Calculated properties

PET-OMat-S+D3(BJ) (machine-learned potential) gives CS14 in No. 166 a volume of 25.0 Å³ per atom. In the lab, it shows a volume of 25.30 Å³/atom (diffraction).